Task: estimate the HSE06 result for NaMnF4 in P21/c.
Answer: V/N 13.1 Å³/atom
Experimentally, it has a volume of 12.81 Å³/atom (diffraction).